Cd1 Fe2 Ti8 Zn1 in I4/mmm, No. 139, +0.75% uniaxial strain along [001] | PET-OMat-S (machine-learned potential) | lowest q = 0 optical phonon frequency ν_opt (minus sign if imaginary) 98.27 1/cm
Ga5AlP5As in P3m1 | DFT (PBEsol) | lowest q = 0 optical phonon frequency ν_opt (minus sign if imaginary) 47.31 1/cm | average lattice thermal conductivity at 300 K 53.80 W/m·K | lattice contribution to the thermal conductivity normal to the c axis at 300 K 61.60 W/m·K | average κ_L at 300 K (isotopically pure) 56.20 W/m·K
phenacite-type Ge3N4, at 10 GPa | DFT (r2SCAN) | lowest q = 0 optical phonon frequency ν_opt (minus sign if imaginary) 111.2 1/cm | relative permittivity ε_r (electronic contribution, averaged over directions) 4.624 | directionally averaged long-wavelength refractive index 2.150 | n_e − n_o 0.033 [measured: Ge3N4 (Fd-3m) at ambient pressure: refractive index = 2.4 (Brillouin scattering combined with laser ultrasonics)]
Co1 Ge1 Nb1 in P4/nmm, No. 129 | DFT (PBEsol) | lowest q = 0 optical phonon frequency ν_opt (minus sign if imaginary) 119.9 1/cm
Cd1 Pb3 S6 Sn2 in C2/m, No. 12 | DFT (PBEsol) | lowest q = 0 optical phonon frequency ν_opt (minus sign if imaginary) 33.39 1/cm
In4TeSe2S in Cm, -4.5% biaxial strain in the (100) plane, other dimensions held | HSE06+D3(BJ) | lowest q = 0 optical phonon frequency ν_opt (minus sign if imaginary) 39.85 1/cm
Au2 Mg1 Sc1 in P4/mmm, No. 123 | PET-OMat-S (machine-learned potential) | lowest q = 0 optical phonon frequency ν_opt (minus sign if imaginary) 60.31 1/cm
Cs1 H1 O1 in Cmc21, No. 36, on the lattice of FrHO | DFT (PBEsol) | lowest q = 0 optical phonon frequency ν_opt (minus sign if imaginary) 52.09 1/cm | relative permittivity ε_r (electronic contribution, averaged over directions) 3.005 | directionally averaged long-wavelength refractive index 1.734